Computed values

Compound	Symmetry	measured	Theory	Result
SrZn5	P6/mmm, no. 191	-	r2SCAN	bulk modulus 65 GPa
MgZnGeO4	P4122	-	HSE06	calculated least direct gap 4.84 eV; calculated band gap with spin-orbit coupling 4.73 eV; density 5.23 g/cm³; energy above competing phases -6 meV/atom
Cu3VTe3Se	R3m, no. 160	-	r2SCAN	volume 26 Å³/atom
Fe8Co16Sn7Si	Fm-3m, no. 225	-	r2SCAN	largest atomic moment 3.21 μB; magnetisation 1.35 T; size of the spin polarisation at Fermi level 100 %; lead of parallel spins over the best other order 109 meV per magnetic atom
YBiO3	R-3, no. 148	-	DD-RSH-CAM with spin-orbit coupling	calculated excess of the least direct gap over the band gap by DD-RSH-CAM 0.08 eV
ZrVZn4	P4/mmm, no. 123	-	r2SCAN	magnetic moment 0.0 μB/atom
Ba8LaZn3Ta6O27	P-31m, no. 162	-	r2SCAN	calculated band gap 0.0 eV
BaHf6N9	P-1, no. 2	-	r2SCAN	shear modulus 57 GPa; Young's modulus 146 GPa
Mn12BP23	P1, no. 1	-	r2SCAN	volume 14 Å³/atom
LaNiO3	Pbcm, no. 57	-	r2SCAN	magnetic moment 0.0 μB/atom
MgZn3O4	Cm	Mg0.25Zn0.75O (alloy, wurtzite, P63mc): band gap 3.8 eV (film, 300 K, optical absorption)	HSE06	calculated band gap 3.1 eV
Pd3S2	R32, no. 155	-	r2SCAN	density 7.41 g/cm³; energy above competing phases 114 meV/atom; cohesive energy 3.92 eV/atom; states at Fermi level 0.36 per eV per atom